Calculated properties

Ba<sub>4</sub>KB<sub>3</sub>N<sub>6</sub> [No. 166] by an estimate of the light of Eu²⁺ (r²SCAN+U ΔSCF, scaled to measurement, and a learned potential's force constants for a structure that it relaxed and DFT didn't) -> estimated E<sub>em</sub>(Eu²⁺, 5d → 4f) 1.88 eV